{"compound": "cubic Zn4B6O13", "space_group": "I-43m", "method": "r²SCAN", "energy of formation [eV/atom]": -2.3}
{"compound": "6H-BaRuO3", "method": "r²SCAN", "shear modulus [GPa]": 62, "Young's modulus [GPa]": 163}
{"compound": "rhombohedral Mg16Co3O19", "space_group": "R-3", "method": "HSE", "largest atomic moment [μB]": 2.62, "magnetisation [T]": 0.00, "lead of parallel spins over the best other order [meV per magnetic atom]": -7}
{"compound": "monoclinic BaSnSeS", "space_group": "P21/c", "method": "r2SCAN+rVV10", "energy of formation [eV/atom]": -1.5}
{"compound": "tetragonal Rh3Cu", "space_group": "I4/mmm", "method": "r²SCAN", "energy of formation [eV/atom]": 0.0}
{"compound": "trigonal Pt7Te13", "space_group": "P3", "system": "(0001) slab, slab: large", "method": "the study of adsorption in BEEF-vdW (on RPBE's structures)", "spread of the adsorption energy of H over BEEF-vdW's ensemble [eV]": 0.09, "spread of the adsorption energy of OOH over BEEF-vdW's ensemble [eV]": 0.39, "spread of the adsorption energy of H less that of OOH over BEEF-vdW's ensemble [eV]": 0.40}
{"compound": "GaCH3Te", "space_group": "P312", "method": "r2SCAN+rVV10", "energy of formation [eV/atom]": -0.3}
{"compound": "rhombohedral SnSb2Te4", "space_group": "R-3m", "method": "r²SCAN", "bulk modulus [GPa]": 23, "observed": "bulk modulus 31.6 GPa (300 K, high-pressure powder XRD)"}
{"compound": "trigonal Cs2K2Ba5O7", "space_group": "P-3m1", "method": "r2SCAN+rVV10", "density [g/cm³]": 5.10, "energy above competing phases [meV/atom]": 27, "cohesive energy [eV/atom]": 4.35}
{"compound": "tetragonal Mn4VN5", "space_group": "I4/m", "method": "r²SCAN", "volume [Å³/atom]": 9}
{"compound": "orthorhombic Ba3NiZn2", "space_group": "Cmcm", "system": "(021) slab, no spin", "method": "r²SCAN", "surface energy [J/m2]": 0.4}
{"compound": "trigonal Na6SeS5", "space_group": "P321", "method": "r2SCAN+rVV10", "density [g/cm³]": 2.39, "energy above competing phases [meV/atom]": 4, "cohesive energy [eV/atom]": 3.08}